HfTiCN in P4/mmm, No. 123 was studied in PET-OMAD-S (machine-learned potential) (remark: without LO-TO splitting), where its highest optical phonon frequency at Γ equals 667 cm-1.
Within MACE-MPA-0 (machine-learned potential), Mn2PtPdNi4 in Pmmm, No. 47 (remark: without LO-TO splitting) is found to have a highest optical phonon frequency at Γ of 238 cm-1.
LiLaTi2O6 in P4/mmm was studied in MACE-MPA-0 (machine-learned potential) (remark: without LO-TO splitting), where its highest optical phonon frequency at Γ equals 792 cm-1.
Co2ZrSi2 in I4/mmm, No. 139 (-0.75% uniaxial strain along [110]) was studied in DFT-LDA (remark: without LO-TO splitting), where its highest optical phonon frequency at Γ equals 522 cm-1.
Within MACE-MPA-0 (machine-learned potential), ordered Sn0.5Si0.5O2 in P21, No. 4 (remark: without LO-TO splitting) is found to have a highest optical phonon frequency at Γ of 1037 cm-1.
A freestanding sheet of ordered Sn0.5Ge0.5Se (+3.2% uniaxial strain in its plane, at right angles to a shortest lattice vector) was studied in CHGNet 0.3.0 (machine-learned potential) (remark: without LO-TO splitting), where its highest optical phonon frequency at Γ equals 169 cm-1.
dhcp copper was studied in EAM (force field) (remark: without LO-TO splitting), where its highest optical phonon frequency at Γ equals 259 cm-1.
Within DFT-LDA, ordered W0.375Mo0.625N in Pmm2, No. 25 (Pmm2 order with 56% unlike pairs) (remark: without LO-TO splitting) is found to have a highest optical phonon frequency at Γ of 625 cm-1.
ordered W0.5Mo0.5 in R-3m, No. 166 (at 9 GPa) was studied in GGA-PBEsol (remark: without LO-TO splitting), where its highest optical phonon frequency at Γ equals 247 cm-1.
α-Ti in P63/mmc (+0.8% biaxial strain in the (0001) plane) was studied in GGA-PBEsol (remark: without LO-TO splitting), where its highest optical phonon frequency at Γ equals 202 cm-1.
Within GGA-PBE, ordered Cd0.5Zn0.5S0.5Se0.5 in Pmm2, No. 25 (+2% biaxial strain in the (010) plane) (remark: without LO-TO splitting) is found to have a highest optical phonon frequency at Γ of 247 cm-1.
beta-gallium monoselenide in P63/mmc, No. 194 (+1.6% biaxial strain in the (0001) plane) was studied in PET-OMat-S+D3(BJ) (machine-learned potential) (remark: without LO-TO splitting), where its highest optical phonon frequency at Γ equals 293 cm-1. When unstrained GaSe (hexagonal layered (beta), P63/mmc) is measured, the highest zone-centre phonon is 306.4 cm⁻¹ (single crystal, Raman scattering).
Within PET-OMAD-S (machine-learned potential), Ag9InGaBi in P3m1, No. 156 (remark: without LO-TO splitting) is found to have a highest optical phonon frequency at Γ of 154 cm-1.
Within PET-OMat-S+D3(BJ) (machine-learned potential), 1T-HfSe2 in P-3m1 (+1.5% biaxial strain in the (0001) plane) (remark: without LO-TO splitting) is found to have a highest optical phonon frequency at Γ of 213 cm-1.
Within MACE-MPA-0+D3(BJ) (machine-learned potential), Zr3GeO8 in P-4m2, No. 115 (remark: without LO-TO splitting) is found to have a highest optical phonon frequency at Γ of 660 cm-1.
Within PET-OMat-S (machine-learned potential), zinc-blende CdS in F-43m (remark: without LO-TO splitting) is found to have a highest optical phonon frequency at Γ of 217 cm-1. In the lab, CdS (F-43m) shows a highest zone-centre phonon of 246 cm⁻¹ (film, 4.1 nm, 100 K, in situ resonant Raman).
Within EAM (force field), Fe4Co2PtNi in C2/m (remark: without LO-TO splitting) is found to have a highest optical phonon frequency at Γ of 290 cm-1.
Within SevenNet-0 (machine-learned potential), RuFe in Pm-3m, No. 221 (remark: without LO-TO splitting) is found to have a highest optical phonon frequency at Γ of 165 cm-1.
Pt2ZnAg in P4/mmm, No. 123 (-3% biaxial strain in the (001) plane, other dimensions held) was studied in MACE-MPA-0 (machine-learned potential) (remark: without LO-TO splitting), where its highest optical phonon frequency at Γ equals 213 cm-1.
Within SevenNet-0 (machine-learned potential), Ca3BPO3 in P63/mmc (remark: without LO-TO splitting) is found to have a highest optical phonon frequency at Γ of 1227 cm-1.
Within MACE-MPA-0 (machine-learned potential), ordered Hg0.5Zn0.5Se0.5Te0.5 in R3m, No. 160 (remark: without LO-TO splitting) is found to have a highest optical phonon frequency at Γ of 160 cm-1.
Within MACE-MPA-0 (machine-learned potential), Tl2PbSnIBr5 in Pmmm (remark: without LO-TO splitting) is found to have a highest optical phonon frequency at Γ of 174 cm-1.
zinc-blende InAs in F-43m (-4.5% biaxial strain in the (001) plane, other dimensions held) was studied in GFN1-xTB (tight binding) (remark: without LO-TO splitting), where its highest optical phonon frequency at Γ equals 276 cm-1. When unstrained InAs (F-43m) is measured, the highest zone-centre phonon is 215 cm⁻¹ (polycrystal, far-infrared reflectivity).
Within PET-OMAD-S+D3(BJ) (machine-learned potential), CdGeBr6 in R3, No. 146 (remark: without LO-TO splitting) is found to have a highest optical phonon frequency at Γ of 230 cm-1.
W2RuIrO8 in Cmm2, No. 35 was studied in PET-OMat-S (machine-learned potential) (remark: without LO-TO splitting), where its highest optical phonon frequency at Γ equals 806 cm-1.
Within PET-OMat-S (machine-learned potential), Pb2Si3 in C2/m, No. 12 (remark: without LO-TO splitting) is found to have a highest optical phonon frequency at Γ of 446 cm-1.
Within GGA-PBEsol, trirutile-type lithium hexafluorotitanate (-1.5% biaxial strain in the (001) plane) (remark: without LO-TO splitting) is found to have a highest optical phonon frequency at Γ of 699 cm-1.
Within PET-OMat-S (machine-learned potential), D03 Fe3Ga (remark: without LO-TO splitting) is found to have a highest optical phonon frequency at Γ of 267 cm-1.
Sb3Al3P5As in Pmm2, No. 25 was studied in MACE-MPA-0 (machine-learned potential) (remark: without LO-TO splitting), where its highest optical phonon frequency at Γ equals 370 cm-1.
Within MACE-MPA-0 (machine-learned potential), TiMoCu in F-43m, No. 216 (remark: without LO-TO splitting) is found to have a highest optical phonon frequency at Γ of 161 cm-1.
Within MACE-MPA-0 (machine-learned potential), Co2NiSi6 in I4/mmm, No. 139 (-2% uniaxial strain along [100]) (remark: without LO-TO splitting) is found to have a highest optical phonon frequency at Γ of 366 cm-1.
hcp Co in P63/mmc was studied in GGA-PBEsol (remark: without LO-TO splitting), where its highest optical phonon frequency at Γ equals 267 cm-1.